DFT results

Q: What does DFT-LDA give for trigonal Ta6C in No. 162?
A: The V/N is 16 Å^3/atom.

Task: estimate the MACE-MPA-0 (machine-learned potential) result for monoclinic PbZnSSe in No. 8.
Answer: V/N 27 Å^3/atom

Task: estimate the PET-MAD-S 1.6+D3(BJ) (machine-learned potential) result for orthorhombic CCl3F in No. 62.
Answer: V/N 23 Å^3/atom

Task: estimate the GGA-PBEsol result for tetragonal Pd5Ag2Bi in No. 139.
Answer: V/N 16 Å^3/atom

Q: What does r2SCAN meta-GGA give for monoclinic Y2Ni2CGe2 in No. 12?
A: The V/N is 16 Å^3/atom.

Task: estimate the r2SCAN+SOC result for WRu6Si5 in Cmmm.
Answer: V/N 13 Å^3/atom

Task: estimate the EAM (force field) result for hexagonal TaCu3Al2 in No. 194 (remark: doubtful: it relaxed to a cell whose proportions differ from the given one's by over 8%).
Answer: V/N 14 Å^3/atom

Task: estimate the rVV10 result for monoclinic C4H4O2 in No. 4 (biaxial ε∥ = +2%, (001) plane).
Answer: V/N 10 Å^3/atom
Experimentally, unstrained C4H4O2 (P21) has a volume of 10.63 Å³/atom (190 K, diffraction).

Q: What does HSE06 hybrid DFT give for Cu2HfSSe2 in C2/m (-1.2% uniaxial strain along [010])?
A: The V/N is 20 Å^3/atom.

Q: What does DFT-LDA give for tetragonal SnO (uniaxial [110] strain of +2.4%)?
A: The V/N is 17 Å^3/atom.
In the lab, unstrained SnO (P4/nmm) shows a volume of 17.48 Å³/atom (diffraction).

Q: What does GGA-PBEsol give for Zr6RuCd2 in P-62m?
A: The V/N is 21 Å^3/atom.

Q: What does BEEF-vdW give for Nb3SnTe6 in P6322?
A: The V/N is 30 Å^3/atom.

Task: estimate the rVV10 result for C10H10Au2Cl2N2Se2 in P-1.
Answer: V/N 14 Å^3/atom

Task: estimate the MS-PBEl result for InSbTe2 in C2/m (at 2 GPa).
Answer: V/N 35 Å^3/atom

Task: estimate the r2SCAN meta-GGA result for tetragonal Ba3In2O6 in No. 139 (uniaxial [100] strain of -1.5%).
Answer: V/N 17 Å^3/atom
In experiments on unstrained Ba3In2O6 (I4/mmm), the volume is 17.29 Å³/atom (diffraction).

Task: estimate the GGA-PBEsol result for Ba2SrAl2SnO9 in P-3m1 (+2.25% biaxial strain in the (0001) plane).
Answer: V/N 13 Å^3/atom

Task: estimate the vdW-DF-cx result for monoclinic Rb2LaInTe4 in No. 10.
Answer: V/N 38 Å^3/atom

Q: What does GGA-PBEsol give for tetragonal HfAgSiAs in No. 129?
A: The V/N is 17 Å^3/atom.

Task: estimate the r2SCAN meta-GGA result for trigonal HgS in No. 156.
Answer: V/N 26 Å^3/atom
In experiments on HgS (F-43m), the volume is 25.05 Å³/atom (diffraction).

Q: What does GFN1-xTB (tight binding) give for Ru7Pt in P-6m2?
A: The V/N is 15 Å^3/atom.

Q: What does PET-OMAD-S (machine-learned potential) give for Ge3Si6C in R3m (+1% biaxial strain in the (0001) plane)?
A: The V/N is 19 Å^3/atom.

Task: estimate the Stillinger-Weber (force field) result for monoclinic Zn3CdHgSeTe4 in No. 6 (uniaxial [010] strain of -1.5%).
Answer: V/N 29 Å^3/atom

Task: estimate the HSE06+D3 result for rhombohedral C3I3Sb3 in No. 167 (under an applied pressure of 3 GPa).
Answer: V/N 28 Å^3/atom

Q: What does BEEF-vdW give for rhombohedral TaS2 in No. 166 (uniaxial [11-20] strain of -2%)?
A: The V/N is 21 Å^3/atom.
As measured, unstrained TaS2 (Fmm2) has a volume of 35.06 Å³/atom (diffraction).